formula & space group & case & method & volume [Å³ per atom] & measured \\
\hline
MgCu2ZnGa2 & P-3m1 & - & DFT-PBEsol & 14.7 & - \\
kotulskite (PdTe) & #194 & under biaxial strain of +2.4% in the (10-10) plane & r²SCAN+D3(BJ)-ATM & 21.8 & unstrained PdTe (P63/mmc): volume 21.17 Å³/atom (diffraction) \\
LuNi$_{3}$Cu$_{2}$ & #191 & - & N12 & 13.4 & - \\
Cd5SeTe4 & I-4 & - & Stillinger-Weber (force field) & 32.6 & - \\
TiWS$_{2}$Se$_{2}$ & #164 & at 6 GPa & r²SCAN+D3(BJ)+SOC & 17.7 & - \\
Y$_{4}$VP$_{2}$Se & #10 & - & DFT-HSE06 & 24.0 & - \\
Ba2Au2Sn & Immm & -1.5% biaxial strain in the (100) plane & DFT-r2SCAN & 30.0 & - \\
SiGe$_{4}$C & #156 & - & DFT-HSE06 & 18.7 & - \\
YGa$_{2}$AlN$_{4}$ & #82 & - & DFT-r2SCAN & 12.6 & - \\
Hf3TiSe5Te3 & P3m1 & at 8 GPa & DFT (LDA) & 20.9 & - \\
TaNbC & #69 & - & DFT-HSE06 & 12.8 & - \\
LiZn$_{2}$InSe$_{4}$ & #121 & - & vdW-DF2 & 26.9 & - \\
Li$_{2}$MgSnSe$_{3}$S & #1 & - & DFT-r2SCAN & 24.9 & - \\
beta-WO$_{3}$ & #60 & at 9 GPa & r²SCAN+rVV10+SOC & 11.8 & WO3 (P21/c) at ambient pressure: volume 13.22 Å³/atom (diffraction) \\
TiSiC2 & R3m & +1% biaxial strain in the (0001) plane & HISS & 11.6 & - \\
zinc-blende GaN & - & under biaxial strain of -2.4% in the (001) plane & GFN1-xTB (tight binding) & 12.6 & unstrained GaN (P63mc): volume 11.52 Å³/atom (diffraction) \\
TaAl$_{3}$ & #123 & - & DFT-PBEsol & 16.4 & TaAl3 (I4/mmm): volume 15.75 Å³/atom (293 K, diffraction) \\
InGaAl2N4 & I-42m & - & PET-OMat-S (machine-learned potential) & 12.1 & - \\
Li2GeMoN4 & I-4 & +2% biaxial strain in the (001) plane & PET-OMAD-S (machine-learned potential) & 12.0 & - \\
C40 CrSi2 & P6222 & +4.5% uniaxial strain along [11-20] & DFT (LDA) & 11.8 & unstrained CrSi2 (P6422): volume 12.02 Å³/atom (diffraction) \\
AgCuIn$_{2}$Se$_{4}$ & #82 & - & r²SCAN+rVV10+SOC & 25.8 & - \\
NiC$_{2}$N$_{2}$S$_{2}$ & #2 & - & rVV10 & 16.0 & NiC2N2S2 (C2/m): volume 15.96 Å³/atom (2 K, diffraction) \\
B$_{2}$PSb & #160 & +1% strain applied along the [0001] axis & PET-OMat-S+D3(BJ) (machine-learned potential) & 14.7 & - \\
Rb3K3TeS2Se3 & R3 & -0.75% uniaxial strain along [1-100] & DFT-HSE06 & 37.6 & - \\